First-principles data

DFT (PBEsol) gives AlBi2FeO6 (#146) a magnetic moment of 0.50 μB per atom.

PET-OMat-S (machine-learned potential) predicts that TiWCu2 (#123) has a volume of 14.1 Å³ per atom.

vdW-DF-cx gives InAlO3 (#167) (remark: without LO-TO splitting) a highest zone-center phonon of 704 cm⁻¹.

DFT (PBE) predicts that vacancy-ordered double perovskite cesium hexabromostannate(IV) (#225) has a formation energy of -1.41 eV per atom.

DFT (PBE) gives CdZn5S6 (#156) (under biaxial strain of +3% in the (0001) plane, other dimensions fixed) an electron effective mass of 0.15 electron masses.

DFT (PBE) gives YScAlN3 (#156) (uniaxial strain ∥ [1-100]: +1.6%, transverse dimensions constant) a hole mass (harmonic mean over directions) of 0.431 m_e, an energy relative to the unstrained cell of 2.942 meV/atom and a uniaxial stress, positive in tension of 5.301 GPa.

PBE+D3(BJ) predicts that Li4AsH (#88) has a formation energy of -0.56 eV per atom.

DFT (PBEsol) predicts that MnCoNiAl (#99) (+2.25% shear, axes [110] and [001]) has a mean distance to the nearest neighbour of 2.436 Å, a shortest distance from Mn to its first shell of neighbours of 2.423 Å and a longest distance from Mn to its first shell of neighbours of 2.887 Å.

revPBE gives Ag2CaO2 (#15) (keeping the Ag2PbO2 lattice) a calculated smallest direct gap of 1.320 eV.

vdW-DF-cx predicts that a 2D sheet of WMoS2Te2 has an electron affinity of 3.92 eV.

r2SCAN meta-GGA gives beta-trisilicon tetranitride (at 9 GPa) a hole mass (harmonic mean over directions) of 0.994 m_e.

DFT (PBE) gives MoCr2Si6 (#21) ((001) in-plane biaxial strain of -0.8%) a volume of 12.4 Å³ per atom.

r2SCAN meta-GGA predicts that TaMnGe4 (#12) (+2.4% [010] uniaxial strain) has a magnetic moment of 0.36 μB per atom.

DFT (PBE) predicts that a 2D sheet of Ge2AsP (ε_biax = +4.5% in plane) has an energy relative to the unstrained cell of 33.90 meV/atom and a mean in-plane stress, positive in tension of 3.248 N/m.

DFT (PBEsol) predicts that TiSi2C2Sn (#156) has a magnetic moment of 0.10 μB per atom.

revPBE gives hexagonal zirconium ruthenium phosphide a calculated band gap of 0.00 eV. In the lab, it shows a band gap of 0 eV (hexagonal ZrRuSi type (ordered Fe2P), a metal, no gap).

LDA+SOC gives platinum monoboride (#194) a density of states within about 0.2 eV of the Fermi level of 0.347 states/eV per atom and a mean Fermi velocity of 5.568 10⁵ m/s.

DFT (PBE) gives Lu2FeGe3 (#194) a volume of 18.8 Å³ per atom.

DFT (PBEsol) predicts that RuCrCN (#186) has a formation energy of 0.06 eV per atom.

DFT-LDA gives GaAlSb2 (P3m1) (+0.5% uniaxial strain along [1-100]) a volume of 28.4 Å³ per atom.

DFT-LDA gives PbZnS2 (#187) a calculated smallest direct gap of 0.490 eV.

DFT (PBE) gives In2GaAlO6 (#8) a formation energy of -1.82 eV per atom.

HSE06@PBE gives Cd6S5Se (#8) (under biaxial strain of +3% in the (001) plane, other dimensions fixed) a calculated band gap of 1.75 eV.

DFT (PBEsol) predicts that hexagonal trirubidium antimonide (#194) (-3% [1-100] uniaxial strain) has a volume of 47.0 Å³ per atom.

SevenNet-l3i5 (machine-learned potential) gives Mn2HfTiO6 (#146) a bulk modulus of 165 GPa.

DFT (PBEsol) predicts that Sc2GaAl3N6 (#8) (-1% [001] uniaxial strain) has a calculated band gap of 3.10 eV.

DFT (PBEsol) predicts that half-Heusler MnNiSb (F-43m) has a volume of 16.9 Å³ per atom. As measured, MnNiSb (F-43m) has a volume of 17.35 Å³/atom (diffraction).

EAM (force field) predicts that WTi2 (#139) has a volume of 17.0 Å³ per atom.

rev-vdW-DF2 gives FeNbS4 (#187) ((0001) in-plane biaxial strain of +1.5%) a magnetic moment of 0.25 μB per atom.

DFT-LDA predicts that YGa2N3 (#156) has a hole mass (harmonic mean over directions) of 2.250 m_e.

DFT (PBEsol) predicts that Ba2TiSnO6 (#225) has a lowest optical phonon at the zone centre (negative if imaginary) of 120.0 cm⁻¹, a mean electronic relative permittivity of 5.313, a long-wavelength refractive index (mean over directions) of 2.305 and a birefringence (extraordinary less ordinary index) of 0.000.

PBE0 gives Ca3HfTiO7 (#107) a calculated band gap of 3.93 eV.